Calculated properties

r²SCAN run on rhombohedral SnCo3Cs2F12 (R-3m) finished: net magnetic moment μ = 0.2 μB/atom
PET-OMat-S (machine-learned potential) run on trigonal Nb2Zr4C3N3 (P-3m1), uniaxial strain ∥ [11-20]: +2.4% finished: strain energy = 7.620 meV atom⁻¹, uniaxial stress (+ tensile, − compressive) = 8.309 GPa
GGA-PBEsol run on CsCl-type TlCl finished: mean atomic volume = 27 Å³ per atom; vs experiment: volume 29.68 Å³/atom (diffraction)
GLLB-SC run on orthorhombic Pb2O3 (Cmcm), uniaxial strain ∥ [100]: +2% finished: theoretical minimum vertical band gap = 1.688 eV
PBE0@PBE run on tetragonal ZrHf3O8 (P-4m2) finished: theoretical bandgap = 7.1 eV
r²SCAN run on trigonal Si6Ge5Sn (P3m1) finished: hole effective mass mh* harmonically averaged over directions = 0.173 m_0
GGA-PBE run on rhombohedral TiAl2PbO6 (R32) finished: formation energy per atom = -2.4 eV/atom
LDA run on hexagonal SnKAsCl2 (P-6m2) finished: theoretical bandgap = 0.0 eV